DFT results

## tetragonal Y2Pt3AuAl4 (space group P-4m2), neutral Au-on-Y antisite, supercell of 30 atoms
r2SCAN meta-GGA results
average nearest-neighbor outward relaxation at the defect site: -0.016 Å
maximum host-atom displacement: 0.073 Å

## L12 Au3Cu, (311) facet, film thickness 7.2 Å
HSE06 hybrid DFT results
electron work function: 4.8 eV

## ZrRh26 (space group Fm-3m)
r2SCAN meta-GGA results
density of states N(E) averaged over approximately EF ± 0.4 eV: 1.274 states/eV per atom

## Mo3Re2S7Te3 (space group Cm)
HSE06 hybrid DFT results
theoretical largest gap near EF: 0.591 eV
theoretical occupied-unoccupied gap: 0.591 eV

## trigonal Ba2NiPtO6 (space group P3m1)
revM06 results
theoretical energy gap: 4.5 eV

## tetragonal VZn2Ga (space group P4/mmm), neutral Zn-on-Ga antisite, 32 atoms per supercell, pure elements as reference
r²SCAN+SOC results
energy of formation: 0.2 eV

## monoclinic CsAsH (space group C2/m)
r2SCAN meta-GGA results
a: 12.15 Å
b-axis lattice constant: 5.696 Å
cell parameter along the c axis: 5.139 Å

## tetragonal Zr2AuGe2 (space group P4/mbm), Sc substituting for Zr, 1 out of 12
HSE06 hybrid DFT results
density of states N(E) averaged over approximately EF ± 0.4 eV: 0.292 states/eV per atom

## tetragonal V2Cr3 (space group I4/mmm), neutral vanadium-on-Cr antisite (14-fold site), in the vanadium-rich limit, using a cell of 25 atoms
SCAN+rVV10 results
remark: doubtful: it includes the strain energy of another functional's geometry
energy of formation: -0.1 eV

## monoclinic Mg2La8In (space group C2/m)
r2SCAN meta-GGA results
heat of formation: -0.2 eV per atom

## VMnAl2, (110) thin film, around 12 angstroms thick, outermost aluminum swapped out for silicon
DFT (PBEsol) results
remark: doubtful
magnetization M: 0.1 μB per atom

## monoclinic CsCuTiSe3 (space group P21/m)
BEEF-vdW results
optical absorption threshold at 10 per micron: 1.134 eV
reflectivity R(λ = 589 nm): 31.96 %
refractive index n (λ = 589 nm): 2.580
optical extinction coefficient at a wavelength of 589 nm: 1.534
refractive index n (λ = 193 nm): 1.578
optical extinction coefficient at a wavelength of 193 nm: 1.372

## tetragonal boron antimonide (BSb) (space group P42/mnm)
r2SCAN meta-GGA results
hole effective mass (harmonic mean over directions): 0.260 m0

## tetragonal Zr2Ir (space group I4/mcm), neutral Ir interstitial, supercell of 24 atoms
DFT (PBEsol) results
density of states N(E) averaged over approximately EF ± 0.4 eV: 0.970 states/eV per atom

## β-caesium lead bromide
HSE06 hybrid DFT results
V/N: 41 Å^3/atom
lab value: CsPbBr3 (Pnma): volume 39.83 Å³/atom (diffraction)

## tetragonal ytterbium nickel borocarbide (YbNi2B2C) (space group I4/mmm), (100) facet, film thickness 5.2 Å
r2SCAN meta-GGA results
electron work function: 4.0 eV

## monoclinic Sn3Si2CGe4 (space group C2)
HSE06 hybrid DFT results
theoretical energy gap: 0.6 eV

## hexagonal BaAuO2 (space group P63/mmc), S substituting for O, 1 out of 16
DFT (PBEsol) results
substitutional energy: 1.6 eV

## CrB-type titanium monoboride, (100) facet, film thickness 9.8 Å
rMS-RPBEl results
remark: doubtful: it includes the strain energy of another functional's geometry
surface energy: 3.2 J/m2

## orthorhombic Sr8ZnAg (space group Cmmm)
r2SCAN meta-GGA results
incompressibility: 16 GPa

## monoclinic ZrCo3Si2 (space group C2/m), neutral H interstitial, supercell of 36 atoms
r2SCAN meta-GGA results
density of states N(E) averaged over approximately EF ± 0.4 eV: 0.589 states/eV per atom

## orthorhombic ScAlGe (space group Cmcm), (010) facet, film thickness 9.8 Å
r2SCAN meta-GGA results
density of states N(E) averaged over approximately EF ± 0.2 eV: 0.330 states/eV per atom

## tetragonal Li2BaAs2 (space group I4/mmm), Mg substituting for Li, 1 out of 18
r2SCAN meta-GGA results
remark: doubtful
net spin magnetic moment per cell: 1 μB

## monoclinic Pd2As3N (space group P21)
r2SCAN meta-GGA results
mean N NN distance: 1.837 Å
mean As NN distance: 2.171 Å